Computed values

FeCo2NiB2 (space group Cm)
functional: PET-OMat-S (machine-learned potential)
formation energy: -0.26 eV/atom

nitratine (sodium nitrate), under biaxial strain of +1.2% in the (0001) plane
functional: DFT (PBEsol)
static dielectric constant: 5.5
lab value: unstrained NaNO3 (R-3c): static permittivity = 6.85 (powder, 292 K, radio-frequency dielectric measurement)

2H-copper gallium oxide
functional: MACE-MPA-0 (machine-learned potential)
volume: 11.5 Å³/atom
lab value: CuGaO2 (R-3m): volume = 11.32 Å³/atom (diffraction)

MgZn2O3 (space group I-4m2), under biaxial strain of +0.5% in the (100) plane
functional: PET-MAD-S 1.6 (machine-learned potential)
volume: 11.9 Å³/atom

4H-silicon carbide, P63mc starting geometry (form 1)
functional: DFT-LDA
remark: doubtful: it includes the strain energy of another functional's geometry
formation energy: -0.29 eV/atom
lab value: formation enthalpy = -66.6 kJ/mol (4H)

ordered Sn0.125Si0.875C (space group Pm)
functional: PET-OMAD-S+D3(BJ) (machine-learned potential)
volume: 10.8 Å³/atom

CrNiSTe (space group P3m1)
functional: SevenNet-l3i5 (machine-learned potential)
remark: doubtful: it relaxed to a cell whose proportions differ from the given one's by over 8%
lowest optical phonon at the zone centre (negative if imaginary): -47.78 cm⁻¹

GeSb2Te4 (GST124) (space group R-3m), -2.25% [1-100] uniaxial strain, lateral dimensions fixed
functional: r2SCAN meta-GGA
density of states within about 0.2 eV of the Fermi level: 0.323 states/eV per atom

α-aluminium fluoride (space group R-3c)
functional: optB88-vdW
mean electron effective mass: 1.34 m_e

Y2Sc2InN5 (space group I4/mmm), under biaxial strain of -0.8% in the (001) plane
functional: PET-OMAD-S (machine-learned potential)
energy relative to the unstrained cell: 1.811 meV/atom
mean in-plane stress, positive in tension: -2.902 GPa

K2NiF4-type Ba2RuO4 (space group I4/mmm), -1% uniaxial strain along [100]
functional: DFT (PBEsol)
lattice constant c: 13.39 Å
density: 7.042 g/cm³
mean distance to the nearest neighbour: 2.195 Å
shortest distance from Ba to its first shell of neighbours: 2.679 Å
longest distance from Ba to its first shell of neighbours: 2.785 Å
mean transverse strain: 0.404 %
lab value: Ba2RuO4 (K2NiF4 type, I4/mmm): a = 3.99, c = 13.43 Å (powder, synthesised at 65 kbar and 1200 C, x-ray diffraction)

PbPdCo2O4 (space group P2/m), uniaxially strained by -0.75% along [010]
functional: DFT (PBEsol)
volume: 11.2 Å³/atom